- Cd4SiAs4 (I41/amd, tetragonal): r2SCAN+rVV10 modulus of rigidity 16 GPa, Young modulus 43 GPa
- LiGa2AlAs2Te2 (Pmc21): r2SCAN+rVV10 density 4.67 g/cm³, energy above the convex hull of competing phases 39 meV per atom, cohesive energy 3.41 eV atom⁻¹
- Al3La4I6 (P-31m, trigonal), wavelength: 555, thickness: 200: r²SCAN minimum plasma frequency over polarization directions 0.02 eV, intermediate principal plasma energy normalized to the largest 1, reflectivity at 555 nm 20 %, quasi-static Q_LSPR (−ε1/ε2) at 555 nm 0.00, L* 53, red–green coordinate a* 9
- Hf2ScN3 (Immm, orthorhombic), (130) facet: PBEsol work function Φ 2.2 eV
- RuZrY (Pnma, orthorhombic), (101) facet: PBEsol work function Φ 3.4 eV
- SnLa2S5 (Pbam, orthorhombic): r2SCAN+rVV10 density 5.14 g/cm³, energy above the convex hull of competing phases -30 meV per atom, cohesive energy 5.24 eV atom⁻¹
- CaLaSiI3 (P-3m1), (0001) surface: r²SCAN E_surf 0.0 J/m2
- AlLiSi3C4 (Pmn21, orthorhombic), carriers: holes: PBEsol, with HSE06's band energies hole mobility μh along the most favorable axis, calculated with full matrix elements 560 cm2/V·s, hole weighted mobility μw (mobility × DOS mass^(3/2)) 300 cm2/V·s, hole momentum relaxation time 89 fs, p-type Seebeck coefficient magnitude predicted by that model for 10¹⁸ carriers/cm³ 440 uV/K, ρ_acoustic/ρ_total for holes, to the nearest 5% 35 %, hole DOS effective mass from the HSE06 band structure 1.11 mₑ
- Cu4Hf3Si2 (P-62m, hexagonal): Meep, on r2SCAN photomask dense-line image contrast 95.3 %, mask-induced best-focus difference between two pitches 6.4 nm
- SiB4O8 (Pmn21, orthorhombic): r²SCAN cell volume per atom 9 A^3/atom
- Zn2Lu3Ca2N5 (I4/mmm, tetragonal): r2SCAN, from the optical spectrum plasma frequency of the Drude term 3.21 eV
- Hf3Te2Se4 (P31m, trigonal), (10-10) facet: r2SCAN+rVV10 E_surf 0.8 J/m2
- AlIn2N3 (Cc, monoclinic): r2SCANh total magnetic moment per atom 0.0 μ_B/atom
- TaAs4O8F (P4mm): HSE06 high-frequency dielectric constant 3.13, minimum optical phonon frequency at q = 0 11 1/cm
- LuN (F-43m): HSE06 formation energy per atom -1.6 eV atom⁻¹ [experiment: LuN (rock salt, Fm-3m): formation enthalpy -339 kJ/mol]
- Pd2Rh2Sr5Ge4H5F (I-4m2, tetragonal): r²SCAN modulus of rigidity 32 GPa, Young modulus 81 GPa
- Ti2O3 (titanium sesquioxide) (Immm, orthorhombic): r2SCAN+U B0 186 GPa [experiment: Ti2O3 (R-3c): bulk modulus 206 GPa (powder, synchrotron X-ray diffraction in a diamond anvil cell)]
- CdInPS (R3m), temperature: 300: Boltzmann equation in PET-MAD, on a structure that the potential relaxed and DFT didn't mean LTC at room temperature (phonon Boltzmann equation, machine-learned force field) 16.59 W/mK, highest principal lattice thermal conductivity at room temperature from the Peierls–Boltzmann equation with a machine-learned force field 16.67 W/mK, smallest principal value of the MLIP-based BTE lattice thermal conductivity tensor at room temperature 16.45 W/mK, lattice thermal conductivity anisotropy ratio κ_max/κ_min at room temperature (BTE, machine-learned potential) 1.01, average lattice thermal conductivity without isotope scattering at room temperature from the Boltzmann transport equation with a machine-learned interatomic potential 17.11 W/mK, average phonon linewidth as a percentage of frequency at room temperature from a BTE calculation with a machine learning potential (MLP) 0.72 %
- Sc3LuO6 (Ia-3, cubic): PBE0 formation energy per atom -3.7 eV atom⁻¹
- Hg5S4O14 (C2, monoclinic), gap: HSE06, wavelength: 589, thickness: 500: r2SCAN with independent particles and HSE06's gap, where absorption reaches 1 per μm (remark: by direct transitions alone, 0.09 eV above the indirect gap) photon energy at α = 1 × 10⁴ cm⁻¹ 3.49 eV
- Bi2In2Na2Sb5As (P21/m, monoclinic), temperature: 600, bands: hse06, carriers: electrons, doping: 19: r2SCAN's bands fitted to HSE06's (with spin-orbit coupling) HSE06+SOC band gap of the bands used 0.47 eV
- MgSi10C10 (R3m, rhombohedral), (0001) facet: r²SCAN (remark: may be polar) E_surf 1.6 J/m2
- Al4Bi4SrBa7O24 (P-43m, cubic), wavelength: 580, thickness: 500, diameter: 5, bias: 0, gap: HSE06, bands: semilocal: AMSET (on r2SCAN's bands) electron mobility in the photodiode 360.2 cm2/V·s, μh (photodiode) 9.0 cm2/V·s
- Cu2La2O5 (Pbam, orthorhombic): r2SCAN+U modulus of rigidity 54 GPa, Young modulus 140 GPa